* high-temperature clinopyroxene LiCrSi$_{2}$O$_{6}$, neutral silicon-on-chromium antisite (Si$_\text{Cr}$), 40-atom cell, from the pure elements: r²SCAN+rVV10 (remark: doubtful: it includes the strain energy of another functional's geometry) defect formation enthalpy ΔH$_{f}$ 1.15 eV
* D023 HfAl$_{3}$, tantalum at the hafnium position (Ta$_\text{Hf}$), 25% Ta: r2SCAN N(E) within ~0.4 eV of E$_{F}$ 0.299 states/eV per atom
* NbSTe (R3m), 2D slab, 1 layer: PET-OMAD-S (machine-learned potential) (remark: doubtful: it includes the strain energy of another functional's geometry) ΔH$_{f}$ -0.72 eV/atom
* In$_{2}$Al$_{2}$N$_{3}$P (Cm): PBE+D3(BJ) (remark: doubtful: it includes the strain energy of another functional's geometry) ΔH$_{f}$ -0.46 eV/atom
* Sc$_{2}$InN$_{3}$ (C2/m): LDA average volume per atom 11.4 Å^3/atom
* wurtzite BP(10$\bar{1}$0) surface (P6$_{3}$mc), 11.1 Å film: LDA VBM depth below vacuum 5.22 eV
* SnGeSi (P3m1), neutral germanium-on-silicon antisite (Ge$_\text{Si}$) (next to 3 Ge and 1 Sn), 24-atom cell, from the pure elements: PBEsol defect formation enthalpy ΔH$_{f}$ -0.21 eV
* hcp Tc (P63/mmc), (0001) surface, 17.6 Å film: revPBE workfunction 4.64 eV [expt.: Tc (P63/mmc): work function 4.88 eV (polycrystal)]
* tetragonal SnO, 2D slab, 4 layers: LDA VBM depth below vacuum 4.51 eV [expt.: SnO (P4/nmm): ionisation energy 4.65 eV (film, p-type, measured in air, photoelectron spectroscopy in air)]
* Fe$_{2}$Co$_{6}$NiSi$_{3}$ (P$\bar{3}$m1): PET-OMat-S (machine-learned potential) ΔH$_{f}$ -0.35 eV/atom
* Al$_{2}$InN$_{3}$ (P$\bar{3}$m1): PBEsol computed E$_{gap}$ 2.31 eV
* RbKBr2 (P4/mmm): r2SCAN Hill-averaged shear modulus G$_{H}$ 9.59 GPa, VRH-averaged elastic modulus E 24.43 GPa, elastic modulus C$_{11}$ 41.05 GPa, elastic modulus C$_{12}$ 6.10 GPa, elastic modulus C$_{13}$ 6.42 GPa, elastic modulus C$_{33}$ 41.66 GPa
* W$_{3}$TeS$_{5}$ (Cm): LDA electron effective mass 0.53 m₀
* Bi3SbTe6 (Cm), sheet, 1 layer: r²SCAN+D4 hole eff. mass (directional harmonic avg.) 0.507 m₀
* ordered Ga$_{0.6}$Al$_{0.4}$P(11$\bar{2}$0) surface (R3m), 3.9 Å film: WC VBM depth below vacuum 5.64 eV
* ordered Hf$_{0.5}$Zr$_{0.5}$O$_{2}$, film, in (001) orientation,, about 8 Å thick ({101} on the underlying tetragonal axes): PBEsol computed E$_{gap}$ 3.37 eV
* InAs: PBE average volume per atom 29.6 Å^3/atom [expt.: volume 27.79 Å³/atom (diffraction)]
* TiVO4 (Cmmm), (100) surface, 13.0 Å film: PW91 workfunction 5.71 eV
* Zn2AsBr (R3m): PBE+D3 (remark: doubtful: it includes the strain energy of another functional's geometry) ΔH$_{f}$ -0.37 eV/atom
* anatase-type ZrO$_{2}$(001) surface, 5.4 Å film: PBEsol VBM depth below vacuum 5.94 eV
* Cs$_{2}$Pb$_{2}$Br$_{5}$Cl (I4/mmm): MACE-MPA-0+D3(BJ) (machine-learned potential) θ$_{D}$ from elastic constants 135.7 K
* InTe (R3m), 2D slab, 3 layers: PBE+D3(BJ) mean distance to the closest neighbouring atom 2.825 Å, vertical distance between the top and bottom atoms 22.97 Å, average interlayer spacing 8.689 Å
* Cu3Au-type ScIr$_{3}$: PBEsol lattice parameter a 3.895 Å, theoretical density 17.46 g cm⁻³, mean distance to the closest neighbouring atom 2.755 Å, min. internuclear distance 2.755 Å
* ordered Mg$_{0.5}$Zn$_{0.5}$O (R$\bar{3}$m), nitrogen at the oxygen position (N$_\text{O}$) (next to 3 Mg and 3 Zn), 1 in 16: PBE lattice parameter a 3.038 Å, unit-cell edge length c 29.82 Å, doped-site bond distance d$_{avg}$, averaged over the 6 nearest neighbours 2.136 Å, relative variation of the volume per atom 0.389 %